{"formula": "CuPt-ordered GaAlAs₂", "xc": "PBE0@PBE", "theoretical bandgap energy [eV]": 2.24}
{"formula": "monoclinic Ge₃Si₅", "sg": "#8", "xc": "r2SCAN", "hole effective mass mh* harmonically averaged over directions [m_0]": 0.161}
{"formula": "jadeite (NaAlSi2O6)", "sg": "C2/c", "xc": "PBEsol", "Al-site bond length averaged over the 6 nearest neighbours [angstrom]": 1.937}
{"formula": "hexagonal MnNiP", "sg": "#189", "case": "biaxially strained by +3% in the (0001) plane, cell otherwise fixed", "xc": "RPBE", "density of states N(E) averaged over approximately EF ± 0.2 eV [states/eV per atom]": 0.671, "spin polarization around the Fermi energy [%]": -62.00, "maximum local spin moment [μB]": 2.412}
{"formula": "orthorhombic Mn₃ZnCr₈O₁₆", "sg": "#21", "xc": "PBE+U", "lattice constant a [angstrom]": 8.525, "unit-cell parameter b [angstrom]": 8.579, "c-axis lattice parameter [angstrom]": 8.585}
{"formula": "trigonal MgSnZnO₃", "sg": "#156", "xc": "PBE", "theoretical bandgap energy [eV]": 0.87}
{"formula": "KLaTi2O6", "sg": "I-42m", "case": "+1.6% biaxial strain in the (001) plane", "xc": "PET-OMat-S (machine-learned potential)", "mean atomic volume [Å^3/atom]": 12.4}
{"formula": "rhombohedral Au₂In₃Sn", "sg": "#160", "case": "uniaxial strain ∥ [11̄00]: +1.5%", "xc": "PET-OMAD-S (machine-learned potential)", "elastic strain energy [meV atom⁻¹]": 0.529, "uniaxial stress σ (positive in tension) [GPa]": 0.485}
{"formula": "Ti4TaW3C4", "sg": "Cm", "case": "+3% biaxial strain in the (001) plane", "xc": "PBEsol", "mean atomic volume [Å^3/atom]": 13.0}
{"formula": "tetragonal LiBeAs", "sg": "#129", "xc": "PBE0@PBE", "theoretical bandgap energy [eV]": 2.25}
{"formula": "In4P3As", "sg": "P-4m2", "xc": "GFN1-xTB (tight binding)", "minimum optical phonon frequency ω_min at the Γ point (imaginary modes negative) [1/cm]": 34.07}
{"formula": "monoclinic MoSeTe", "sg": "#11", "xc": "PBE+D3(BJ)", "density of states N(E) averaged over approximately EF ± 0.4 eV [states/eV per atom]": 0.352}
{"formula": "orthorhombic CdHgPCl", "sg": "#25", "xc": "PBE", "minimum optical phonon frequency ω_min at the Γ point (imaginary modes negative) [1/cm]": 51.16}
{"formula": "cubic Hg₄Se₃S", "sg": "#215", "xc": "Stillinger-Weber (force field)", "mean atomic volume [Å^3/atom]": 27.4}
{"formula": "L10 FePt", "sg": "#123", "measured": "volume 13.80 Å³/atom (diffraction)", "xc": "MACE-MPA-0 (machine-learned potential)", "mean atomic volume [Å^3/atom]": 14.1}
{"formula": "chalcopyrite AgAlSe₂", "xc": "PBE", "isotropic shear modulus μ (Hill approximation) [GPa]": 14.52, "modulus of elasticity (Hill average) [GPa]": 40.05, "elastic constant C11 [GPa]": 73.21, "elastic constant C12 [GPa]": 51.31, "elastic constant C13 [GPa]": 48.66}
{"formula": "TiPtSe₂Te₂", "case": "two-dimensional structure, uniaxial strain εxx = +2%, x ∥ shortest lattice vector", "xc": "LDA", "density of states N(E) averaged over approximately EF ± 0.2 eV [states/eV per atom]": 0.256}
{"formula": "tetragonal RhCu₂Al₆", "sg": "#139", "case": "at p = 3 GPa", "xc": "rev-vdW-DF2", "theoretical bandgap energy [eV]": 0.00}
{"formula": "tetragonal BaPbHf₂O₆", "sg": "#123", "case": "at p = 5 GPa", "xc": "MACE-MPA-0+D3(BJ) (machine-learned potential)", "mean atomic volume [Å^3/atom]": 14.0}
{"formula": "cubic PtInAl", "sg": "#216", "case": "+3.6% (001) biaxial strain", "xc": "PBEsol", "crystallographic density Dx [g/cm³]": 9.308, "mean nearest-neighbour distance [angstrom]": 2.696, "shortest bond length from Pt to its first coordination sphere [angstrom]": 2.696, "distance from platinum to the furthest atom in its first coordination sphere [angstrom]": 2.696, "lattice strain Δd/d0 of the (001) planes [%]": -4.013}
{"formula": "rhombohedral YSc₃O₆", "sg": "#146", "case": "uniaxial strain ∥ [0001]: +2.4%", "xc": "PBEsol", "elastic strain energy [meV atom⁻¹]": 3.314, "uniaxial stress σ (positive in tension) [GPa]": 3.768}
{"formula": "orthorhombic Sc₃AlN₄", "sg": "#65", "xc": "GW (G0W0 from PBE)", "theoretical bandgap energy [eV]": 1.16}
{"formula": "tetragonal In₃GaTe₄", "sg": "#97", "xc": "LDA", "remark": "doubtful: the gap is so narrow that the bands may be crossed or inverted", "theoretical min. direct gap [eV]": 0.157}
{"formula": "Zr4Al2CN", "sg": "P312", "xc": "PBEsol", "formation enthalpy [eV atom⁻¹]": -0.99}
{"formula": "monoclinic NbVO₅", "sg": "#8", "case": "-1.2% (001) biaxial strain", "xc": "r2SCAN", "remark": "doubtful", "hole effective mass mh* harmonically averaged over directions [m_0]": 2.249}
{"formula": "MgCrO4", "sg": "Cmcm", "xc": "PBEsol", "theoretical bandgap energy [eV]": 2.31}
{"formula": "rhombohedral GePbCSn", "sg": "#160", "xc": "LAK", "density of states N(E) averaged over approximately EF ± 0.2 eV [states/eV per atom]": 0.182, "average vF [10⁵ m/s]": 4.457}
{"formula": "YInAlN3", "sg": "P3m1", "case": "-2% biaxial strain in the (0001) plane", "xc": "PBEsol", "mean atomic volume [Å^3/atom]": 11.4}
{"formula": "monoclinic Hf₃ZrN₄", "sg": "#12", "case": "biaxially strained by -3% in the (010) plane, cell otherwise fixed", "xc": "PBE", "theoretical bandgap energy [eV]": 0.00}
{"formula": "monoclinic IrPt₂NiSi₄", "sg": "#6", "case": "-1.5% (001) biaxial strain", "xc": "PBEsol", "lattice constant a [angstrom]": 5.301, "unit-cell parameter b [angstrom]": 3.454, "c-axis lattice parameter [angstrom]": 6.010, "crystallographic density Dx [g/cm³]": 11.37, "mean nearest-neighbour distance [angstrom]": 2.369, "shortest bond length from Ni to its first coordination sphere [angstrom]": 2.345}
{"formula": "LaErPAs", "sg": "R3m", "case": "+1% uniaxial strain along [0001]", "xc": "PBE", "mean atomic volume [Å^3/atom]": 26.2}
{"formula": "monoclinic VNb₂TaO₈", "sg": "#10", "case": "-1% (100) biaxial strain", "xc": "PBE+U", "remark": "doubtful: the run may have ended in a false, metastable or unconverged electronic or spin state", "density of states N(E) averaged over approximately EF ± 0.4 eV [states/eV per atom]": 0.350, "spin polarization around the Fermi energy [%]": 26.46, "maximum local spin moment [μB]": 2.197}